First-principles data

crystal, space group, case, method, calculated band gap [eV], measured
InGaAlTe3, "Cm, monoclinic", -, r2SCAN+D4, 1.5, -
HfNbPtS6, "P3m1, trigonal", under biaxial strain of -4.5% in the (0001) plane, r2SCAN+rVV10, 0.0, -
BaNiSi, P213, on the lattice of BaPdSi, LDA, 0.0, -
Fe14AlSn, "Cmmm, orthorhombic", -, WC, 0.0, -
BiInOS2, "P4/nmm, tetragonal", -, r2SCAN+rVV10, 1.2, -
W18O49, "P2/m, monoclinic", -, HSE06, 0.0, -
Ti3Ta3Si4, "Amm2, orthorhombic", -, r2SCAN, 0.0, -
CaIrP, "Pmc21, orthorhombic", -, r2SCAN, 0.0, -
Ba3GeO, "Pnma, orthorhombic", -, M06, 1.2, "optical gap = 0.58 eV (at an unstated temperature, by diffuse reflectance, on a polycrystal)"
In2ZnN, "Cmcm, orthorhombic", uniaxial strain ∥ [100]: -3%, PBEsol, 0.0, -
C6H6BrN, "P21/m, monoclinic", -, r2SCANh, 4.7, -
Ga2PAs, "R-3m, rhombohedral", -, sX-LDA, 0.7, "GaP0.5As0.5 (alloy, F-43m): band gap = 2.05 eV"
AsOFCl2, "P21/c, monoclinic", external pressure of 2 GPa, HSE06+D3, 4.9, -
W2MoSe4Te2, "P3m1, trigonal", "+1.5% biaxial strain in (0001), no Poisson relaxation", SCAN, 0.7, -
SnBr2, "Pnma, orthorhombic", uniaxial strain ∥ [001]: -1.5%, HSE06, 3.1, unstrained SnBr2 (Pnma): band gap = 3.4 eV
AgAlS2, R3m, -, HSE06, 2.7, "AgAlS2 (chalcopyrite, I-42d): band gap = 3.13 eV"